PET-OMat-S (machine-learned potential) predicts that Co9NbTaTi [Amm2] (uniaxially strained by -4.5% along [001]) has a volume per atom of 11.6 A^3/atom.
PBE predicts that Mg2TiGeO6 [R3] (+1% biaxial strain in the (0001) plane) has a relative change in the (0001) interplanar spacing of -0.604 %.
PBE+U gives Mn2O8PbSn2 [C2] a volume per atom of 16.1 A^3/atom.
PBE gives ordered Al0.25Ga0.75N [Pm-3m] a density of 6.425 g cm⁻³, a nearest-neighbor distance averaged over all atoms of 2.113 Å, a lattice parameter a of 4.227 Å and an Al-site bond length averaged over the 6 nearest neighbours of 2.113 Å.
r2SCAN gives C4Si3W [P3m1] ((0001) in-plane biaxial strain of +1.5%) a lattice parameter a of 3.139 Å, a c of 21.06 Å, a density of 5.845 g cm⁻³, a nearest-neighbor distance averaged over all atoms of 1.923 Å, a minimum first-shell distance around Si of 1.889 Å and a maximum first-shell Si–neighbour separation r_max of 1.913 Å.
PBE gives CNi8O [P4/mmm] (treated as non-magnetic) (remark: doubtful: it includes the strain energy of another functional's geometry) an energy with respect to the ferromagnetically initialized state of 12.55 meV per Ni atom.
rev-vdW-DF2 predicts that AlBN2 [P-6m2] has a lattice parameter a of 2.874 Å, a c of 7.421 Å, a density of 2.059 g cm⁻³ and a nearest-neighbor distance averaged over all atoms of 1.659 Å.
PBE gives ordered Zn0.5Cd0.5Se0.5Te0.5 [Pmm2] a formation energy of -0.53 eV atom⁻¹.
When O2Si (amorphous) is measured, the electron mass is 0.5 m_e (film, tunnelling effective mass, thermally grown thin oxide, Fowler-Nordheim tunnelling). r2SCAN+rVV10 gives beta-quartz O2Si ((0001) in-plane biaxial strain of -2.4%, no out-of-plane cell relaxation) an electron band mass of 0.53 m_e.
Experimentally, unstrained ZnTe (F-43m) has an electronic permittivity of 7.28 (300 K). Experimentally, unstrained ZnTe (zincblende, F-43m) has a refractive index of 2.72 (at 2870 nm). PBE gives ZnTe [F-43m] (-1% biaxial strain in the (001) plane) (remark: doubtful) an average electronic part of the relative permittivity of 9.081 and a n∞ (orientational average) of 3.014.
PBE predicts that O3PbV [P4mm] has a density of states within about 0.2 eV of the Fermi energy of 0.268 states/eV per atom, a spin polarization near the Fermi level of 100 % and a largest local spin magnetic moment μ_spin of 0.948 μ_B.
r2SCAN predicts that HgBiO2 [R-3m] (remark: doubtful: it includes the strain energy of another functional's geometry) has a total-energy difference E − E_P63/mmc of -1.04 meV/atom.
PBE+D3(BJ) predicts that MoS2Se2Ta [P-6m2] has a formation energy of -0.85 eV atom⁻¹.
vdW-DF2 gives ZnGa2S4 [I-42m] a calculated bandgap energy of 2.07 eV.
PBEsol gives CdGe2O7Sn [C2] ((001) in-plane biaxial strain of -2.4%, no out-of-plane cell relaxation) an orientationally averaged effective hole mass (harmonic average) of 2.341 m_e, a strain energy per atom of 14.10 meV/atom and a mean biaxial stress (tension positive) of -7.140 GPa.
PET-MAD-S 1.6 (machine-learned potential) gives GaIn2P3 [P3m1] a compression modulus of 68 GPa.
RPBE gives CGe3 [P-4m2] (remark: doubtful: it includes the strain energy of another functional's geometry) a formation energy of 0.55 eV atom⁻¹.
PBEsol gives Mg2CdZnO4 [P4/mmm] a volume per atom of 10.7 A^3/atom.
TASK gives GeSc2Se2Te2 [I-4m2] (-3.6% biaxial strain in the (001) plane) an electron band mass of 0.44 m_e.
SevenNet-l3i5 (machine-learned potential) gives BC2Pd2 [I4/mmm] a frequency of the lowest Γ-point optical mode (negative values denote imaginary frequencies) of 29.45 cm^-1.
PBE predicts that CoFe2NiPd2 [Amm2] (uniaxially strained by -1.5% along [010]) has a density of states within about 0.2 eV of the Fermi energy of 0.792 states/eV per atom, a spin polarization near the Fermi level of -64.21 %, a largest local spin magnetic moment μ_spin of 2.954 μ_B, a strain energy per atom of 1.088 meV/atom and a tension-positive uniaxial stress of -1.706 GPa.
PBE gives HfN4NbRuTi [P2/m] a density of states within about 0.2 eV of the Fermi energy of 0.790 states/eV per atom.
HSE06@PBE predicts that MoSeTe [P-6m2] has a calculated bandgap energy of 1.14 eV.
When Si2Sr (P4132) is measured, the volume is 23.26 Å³/atom (diffraction). r2SCAN gives cubic Si2Sr a volume per atom of 23.4 A^3/atom.